First-principles data

Within PBEsol, cubic LiZnN in F-43m (+0.5% uniaxial strain along [111]) is found to have a frequency of the lowest Γ-point optical mode (negative values denote imaginary frequencies) of 333.5 cm^-1, an orientation-averaged phonon thermal conductivity at 300 K of 14.98 W/(m·K), a κL (⊥ c, 300 K) of 14.95 W/(m·K), a phonon thermal conductivity along the c-axis at 300 K of 15.03 W/(m·K) and a mean phonon thermal conductivity κph at 300 K, excluding phonon-isotope scattering of 17.64 W/(m·K).
orthorhombic Fe5Ir in Cmmm was studied in LDA, where its density of states within about 0.2 eV of the Fermi energy equals 1.006 states/eV per atom, its spin polarization near EF equals 21.02 % and its largest on-site spin moment equals 2.519 Bohr magnetons.
trigonal In2Al4P5Bi in P3m1 was studied in PBEsol+D3(BJ), where its density of states within about 0.4 eV of the Fermi energy equals 0.069 states/eV per atom.
Within r2SCAN, hexagonal BaHOBr in P63mc (on the lattice of SrHOBr) is found to have a frequency of the lowest Γ-point optical mode (negative values denote imaginary frequencies) of 36.38 cm^-1.
Within r²SCAN+rVV10, 15R-SiC is found to have a calculated minimum direct band gap of 3.662 eV. When SiC (cubic, F-43m) is measured, the smallest direct gap is 6.0 eV (300 K).
MoF5 in C2/c was studied in rVV10, where its atomic volume equals 13.8 Å3/atom. When MoF5 (C2/m) is measured, the volume is 14.65 Å³/atom (diffraction).
orthorhombic Cu2SnTe3 in Imm2 (+1.6% biaxial strain in the (001) plane) was studied in HSE12s, where its E_strain equals 2.766 meV per atom and its average in-plane normal stress (+ tensile, − compressive) equals 0.936 GPa.
MgO2 in Pa-3 was studied in r2SCAN, where its isotropic Poisson ratio (VRH) equals 0.233, its aggregate compressional wave velocity VP equals 9.068 km/s, its transverse acoustic velocity vT in polycrystalline form equals 5.353 km/s and its Debye temperature ΘD from the average sound velocity equals 837.6 K.
Within Stillinger-Weber (force field), rhombohedral ordered Cd0.5Hg0.5S0.25Te0.75 in R3m is found to have a bulk modulus of 47 GPa.
Within HSE06, rhombohedral MgCN2 in R-3m is found to have a lattice parameter a of 3.270 Å, a c-axis lattice parameter of 14.10 Å, a D_calc of 2.454 g/cc, an average nearest-neighbor distance ⟨dNN⟩ of 1.466 Å and a mean bond length at the Mg site for 6-fold coordination of 2.200 Å. Experiment gives it a = 3.273, c = 14.128 Å (powder X-ray diffraction).
tetragonal YIrCoSi2 in I-4m2 was studied in PBEsol, where its enthalpy of formation equals -1.01 eV per atom.
Within PET-MAD-S 1.6 (machine-learned potential), CuAlSe2 in P63/mmc is found to have an atomic volume of 22.0 Å3/atom. In experiments on CuAlSe2 (I-42d), the volume is 21.54 Å³/atom (diffraction).